Computed values

Ag4Cu5 [C2/m, monoclinic] was studied in PET-OMat-S (machine-learned potential), where its V/N equals 14.5 Å³ per atom.

Within mBEEF, Ge substituting for C (next to 4 Ta and 2 W) in Ta5WC6 [C2/m] (1 in 18) is found to have a N(E) within ~0.4 eV of EF of 0.345 states/eV per atom.

zircon-type holmium orthovanadate(110) surface (5.0 Å thick film) was studied in DFT-HSE06, where its largest single-site spin moment (m_max) equals 3.937 Bohr magnetons.

Within DFT-PBEsol, a neutral Sc vacancy (next to 2 C and 1 O) in Sc8C3O [R-3m] (48-atom cell) is found to have a N(E) within ~0.4 eV of EF of 0.732 states/eV per atom.

Within WC, the (10-10) surface of Cd2ZnSe3 [P31m] (12.6 Å film) is found to have a calculated Eg of 1.54 eV. In experiments on bulk Cd2ZnSe3 (alloy, P63mc), the band gap is 1.99 eV (295 K, photoluminescence).

Within DFT-r2SCAN, the point defect F_O (site 2 of 2) in B2Mn3O6 [Pnnm, orthorhombic] (1 out of 24) (remark: not the ground state) is found to have a total magnetization of the cell of 59 Bohr magnetons and a largest single-site spin moment (m_max) of 4.409 Bohr magnetons.

Within DFT-PBEsol, LaPdZnGe2 [I-4m2] is found to have an enthalpy of formation of -0.76 eV per atom.

Within DFT-r2SCAN, the point defect Bi_Ge (site 2 of 6) in CGe6Si5 [Pm, monoclinic] (1 out of 12) is found to have a lattice parameter along the a axis of 6.671 Å, a unit cell dimension b of 3.881 Å, a unit-cell edge length c of 9.415 Å, an average distance from the impurity site to the 4 nearest atoms of 2.620 Å and a per-atom volume change ΔV/V0 of 3.327 %.

Within vdW-DF3-opt1, AgAu3BaMg6 [Amm2, orthorhombic] (remark: doubtful: it includes the strain energy of another functional's geometry) is found to have a ΔH_mix relative to BaMg6Ag4 (P-6m2) and BaMg6Au4 (P-6m2) of -6.079 meV/atom.

Ir6NbV [P-6m2, hexagonal] was studied in r²SCAN+SOC, where its V/N equals 14.3 Å³ per atom.

Within DFT-PBEsol, ordered Mg0.4Cd0.6S(100) surface [I-4m2, tetragonal] (6.1 Å thick film) is found to have a surface energy σ of 0.54 J/m^2.

The point defect Ag_Pd (site 3 of 4) in In2NiPd9 [P4/mmm, tetragonal] (1 out of 18) was studied in DFT (LDA) (remark: doubtful), where its near-EF spin polarization equals -7.71 %, its total magnetization of the cell equals 0.993 Bohr magnetons and its largest single-site spin moment (m_max) equals 0.251 Bohr magnetons.